Calculated properties

The (11-20) facet of trigonal Ga2AlP2As [P3m1] (7.9 Å slab) was studied in DFT-LDA, where its ionisation energy equals 5.6 eV.
The (100) facet of orthorhombic ZnSiN2 [Pna21] (7.9 Å slab) was studied in PBE+D3(BJ), where its ionisation energy equals 5.4 eV.
The (110) surface of chalcopyrite NaPN2 [I-42d] (10.5 Å film) was studied in r2SCAN meta-GGA, where its ionisation energy equals 5.4 eV.
Within DFT (PBEsol), the (11-20) facet of rhombohedral InBP2 [R3m] (7.3 Å slab) is found to have an ionisation energy of 5.0 eV.
The (100) facet of rutile GeO2 [P42/mnm] (13.3 Å slab) was studied in HSE06@PBE, where its ionisation energy equals 9.8 eV.
The (10-10) facet of AlN (5.4 Å slab) was studied in PBE+rVV10L, where its ionisation energy equals 5.7 eV. In experiments on AlN (P63mc), the ionisation energy is 9.5 eV (air-exposed epitaxial film, unchanged after sputter and anneal, synchrotron ARUPS).
A nanosheet of trigonal Hf2ZrSe6 [P-31m] (1-layer slab) was studied in DFT-LDA, where its ionisation energy equals 5.7 eV.
A nanosheet of trigonal ScGe2SbSe5 [P3m1] (1-layer slab) was studied in DFT-LDA (remark: doubtful), where its ionisation energy equals 6.4 eV.
The (100) facet of orthorhombic ordered Ga0.8Al0.2P0.2As0.8 [Imm2] (4.0 Å slab) was studied in PBEsol+D3, where its ionisation energy equals 5.3 eV.
Within rev-vdW-DF2, a sheet of ScHO2 [Cmc21] (1 layer) is found to have an ionisation energy of 5.4 eV.
The (10-11) surface of BaCd2Sb2 [P-3m1] (3.7 Å film) was studied in DFT (PBEsol), where its ionisation energy equals 4.1 eV.
Within PW91, the (100) facet of monoclinic Ga2O3 (12.1 Å slab) is found to have an ionisation energy of 7.1 eV.
Within PBE+D3(BJ), the (010) facet of orthorhombic ordered Mg0.25Zn0.75O [Amm2] (7.8 Å slab) (remark: doubtful: the cell's symmetry or starting geometry may have kept it from a lower structure) is found to have an ionisation energy of 5.5 eV.
Within r2SCAN meta-GGA, the (11-20) facet of trigonal BaNa2S2 [P-3m1] (9.1 Å slab) is found to have an ionisation energy of 4.5 eV.
A nanosheet of trigonal ZrSn3Se8 [P-3m1] (2L) was studied in DFT-LDA, where its ionisation energy equals 6.2 eV.
The (100) facet of orthorhombic ordered In0.6Ga0.4As0.8Sb0.2 [Imm2] (6.4 Å slab) was studied in DFT (PBE), where its ionisation energy equals 4.6 eV.
Within PBE+D3(BJ), a nanosheet of monoclinic ordered BiSbS1.5Te1.5 [Cm] (1-layer slab) (remark: doubtful) is found to have an ionisation energy of 6.0 eV.
Within HSEsol, the (10-10) facet of wurtzite CdSe (14.8 Å slab) is found to have an ionisation energy of 6.2 eV. As measured, CdSe (P63mc) has an ionisation energy of 6.62 eV (photoemission).
Within DFT (PBE), the (001) facet of rock-salt AgCl [Fm-3m] (5.6 Å slab) is found to have an ionisation energy of 5.8 eV. In experiments on AgCl (Fm-3m), the ionisation energy is 6 eV (photoemission threshold).
The (010) facet of monoclinic ordered GaAs0.25Sb0.75 [Cm] (8.5 Å slab) was studied in HSE06+D3(BJ), where its ionisation energy equals 5.0 eV.
Within PBE+U, the (0001) facet of hexagonal ZnTiO3 (4.6 Å slab) is found to have an ionisation energy of 5.7 eV.
Within DFT (PBEsol), the (010) facet of monoclinic InGaAlN3 [Cm] (14.7 Å slab) is found to have an ionisation energy of 5.3 eV.
The (100) surface of Pb5Se4Te [C2/m] (12.6 Å film) was studied in DFT (PBEsol), where its ionisation energy equals 4.6 eV.
The (10-10) facet of wurtzite GaP (6.7 Å slab) was studied in DFT (PBE), where its ionisation energy equals 5.3 eV. When GaP (F-43m) is measured, the ionisation energy is 5.86 eV.
The (100) facet of orthorhombic InAl2Sb3 [Imm2] (4.4 Å slab) was studied in DFT (PBEsol), where its ionisation energy equals 5.0 eV.
The (110) surface of CsRbPtCl6 [F-43m] (7.4 Å film) was studied in HSE06@PBE, where its ionisation energy equals 7.9 eV.
A sheet of Bi2InSbTe6 was studied in DFT (PBE) (remark: doubtful), where its ionisation energy equals 5.3 eV.
Within r2SCAN meta-GGA, the (010) facet of monoclinic ordered Mg0.5Zn0.5O [C2/m] (4.5 Å slab) is found to have an ionisation energy of 4.5 eV.
A nanosheet of monoclinic BiSbGa2Te6 [Pm] (1-layer slab) was studied in r2SCAN meta-GGA (remark: doubtful), where its ionisation energy equals 5.0 eV.
Within PBE+D3(BJ), a nanosheet of monoclinic ordered Bi2S1.5Se1.5 [C2/m] (1-layer slab) is found to have an ionisation energy of 6.1 eV.
Within HSEsol, the (110) facet of tetragonal ordered Hf0.5Ti0.5O2 [I41md] (4.7 Å slab) is found to have an ionisation energy of 9.0 eV.
The (11-20) surface of BiSb [R3m] (13.3 Å film) was studied in DFT (PBE), where its ionisation energy equals 4.4 eV.